DFT results

| compound | space group | case | experiment | theory | remark | result |
|---|---|---|---|---|---|---|
| LuSiNO$_{2}$ | Imma | - | - | DFT-PBEsol | - | direction-averaged hole mass m$_{h}$ (harmonic mean) 0.573 m_e; median of the energy distribution of optical transitions 8.696 eV |
| Ca$_{2}$RuZnO$_{6}$ | I4/m | - | - | WC | - | net magnetization 0.20 μB/atom |
| HfSn$_{2}$Se$_{6}$ | R-3 | biaxial ε$_{∥}$ = -2%, (0001) plane | - | HSE06+D3 | - | calculated bandgap energy 1.04 eV |
| Rh$_{4}$Sb$_{4}$SeS$_{3}$ | R3 | biaxial ε$_{∥}$ = -1.5%, (0001) plane | - | DFT-HSE06 | - | calculated lowest direct bandgap 1.717 eV; direction-averaged hole mass m$_{h}$ (harmonic mean) 0.329 m_e; energy difference ΔE with respect to the unstrained lattice 7.581 meV/atom; average in-plane normal stress (+ tensile, − compressive) -4.285 GPa |
| Co$_{4}$RhAl$_{5}$ | P4/mmm | - | - | MACE-MPA-0 (machine-learned potential) | without LO-TO splitting | highest Γ-point phonon frequency 368 cm^-1 |
| HfSe3 | Cmcm | - | - | PET-OMAD-S (machine-learned potential) | doubtful: it includes the strain energy of another functional's geometry | enthalpy of formation -1.03 eV atom⁻¹ |
| α-Bi2O3 | P21/c | +4.5% biaxial strain in the (001) plane | unstrained Bi2O3 (P21/c): volume = 16.51 Å³/atom (diffraction) | SevenNet-l3i5 (machine-learned potential) | - | volume 18.3 Å³ per atom |
| Sc$_{5}$Co$_{4}$Pd | P4/mmm | biaxial ε$_{∥}$ = -3%, (001) plane | - | DFT-r2SCAN | - | calculated bandgap energy 0.00 eV |
| B20 RuGe | P213 | +0.75% uniaxial strain along [001] | unstrained RuGe (B20 cubic, P213): band gap = 0.15 eV (ceramic, electrical resistivity) | DFT (LDA) | doubtful: the gap is so narrow that the bands may be crossed or inverted | calculated bandgap energy 0.10 eV |
| AlInCl$_{6}$ | C2/c | - | - | MACE-MPA-0+D3(BJ) (machine-learned potential) | - | bulk modulus B 18 GPa |
| Cr$_{3}$Se$_{4}$ | P-1 | - | - | DFT-PBEsol | - | enthalpy of formation -0.46 eV atom⁻¹ |
| CdHgZn$_{2}$Te$_{4}$ | Pm | Pm chemical order, 46% hetero-pairs | - | CAM-B3LYP | - | calculated bandgap energy 3.67 eV |